Simulation summary

According to HSE06, Tl2SnTe3 (Pnma) has a theoretical E$_{gap}$ of 0.91 eV.
Experiment gives InGaS3 (P61) a band gap of 2.73 eV (imaging spectroscopic ellipsometry). According to HSE06, InGaS$_{3}$ (P6$_{1}$) has a theoretical E$_{gap}$ of 3.21 eV.
According to DD-RSH-CAM with spin-orbit coupling, NbSbO$_{5}$ (C2/c) has a theoretical E$_{gap}$ of 4.96 eV.
At the PBEsol level, Ga$_{2}$BiSb (I$\bar{4}$2d) shows a theoretical E$_{gap}$ of 0.00 eV.
According to r2SCAN+rVV10, Ba$_{2}$W$_{3}$O$_{10}$ (C2/m) has a theoretical E$_{gap}$ of 0.00 eV.
At the HSE06+D3 level, PbGe$_{2}$I$_{6}$ (P$\bar{3}$1m) shows a theoretical E$_{gap}$ of 2.58 eV.
At the GW (G₀W₀@r2SCAN) level, Mg(ClO$_{4}$)$_{2}$ (P2$_{1}$/c) shows a theoretical E$_{gap}$ of 10.14 eV.
According to HSE06, ZnZrNb$_{2}$O$_{8}$ (P2) has a theoretical E$_{gap}$ of 4.96 eV.
At the PBEsol level, Si2TeSe (Pm) shows a theoretical E$_{gap}$ of 0.00 eV.
At the an optimally tuned hybrid with spin-orbit coupling level, ZrGeO4 (I41/a) shows a theoretical E$_{gap}$ of 6.47 eV.
According to HSE06, Mg$_{3}$HgSe$_{4}$ (I$\bar{4}$2m) has a theoretical E$_{gap}$ of 2.51 eV.
Measurements on BeO (wurtzite, P63mc) find a band gap of 10.5 eV (approximate value). According to HSE06, B1 BeO has a theoretical E$_{gap}$ of 10.30 eV.
At the HSE06 level, MgGa$_{2}$Te$_{4}$ (I$\bar{4}$) shows a theoretical E$_{gap}$ of 2.26 eV.
At the an optimally tuned hybrid with spin-orbit coupling level, Cd2Sb2O7 (Fd-3m) shows a theoretical E$_{gap}$ of 2.82 eV.
As measured, TaSbO4 (phase not stated) has a band gap of 3.7 eV (powder). According to DD-r2SCANH with spin-orbit coupling, TaSbO$_{4}$ (I4$_{1}$/amd) has a theoretical E$_{gap}$ of 3.10 eV.
At the an optimally tuned hybrid with spin-orbit coupling level, Ag2TeS3 (Cc) shows a theoretical E$_{gap}$ of 2.01 eV.
According to GW (G₀W₀@r2SCAN), K2Si2S5 (C2/c) has a theoretical E$_{gap}$ of 5.43 eV.
According to DD-r2SCANH with spin-orbit coupling, CuIn$_{4}$AlSe$_{8}$ (P$\bar{4}$2m) has a theoretical E$_{gap}$ of 1.39 eV.
According to HSE06, BaSrMgWO$_{6}$ (F$\bar{4}$3m) has a theoretical E$_{gap}$ of 4.33 eV.
At the DD-r2SCANH with spin-orbit coupling level, BaSeO4 (Pnma) shows a theoretical E$_{gap}$ of 8.24 eV.
According to rev-vdW-DF2, Ge$_{5}$Te$_{6}$ (R$\bar{3}$m) has a theoretical E$_{gap}$ of 0.00 eV.
According to r2SCAN, NdCoRuSi2 (I-4m2) (remark: 4f levels left out) has a theoretical E$_{gap}$ of 0.00 eV.
According to HSE06, Ca3Ga2O6 (I4/mmm) has a theoretical E$_{gap}$ of 3.35 eV.
According to DD-RSH-CAM with spin-orbit coupling, Ra$_{2}$Sc$_{2}$O$_{5}$ (Pbam) has a theoretical E$_{gap}$ of 5.21 eV.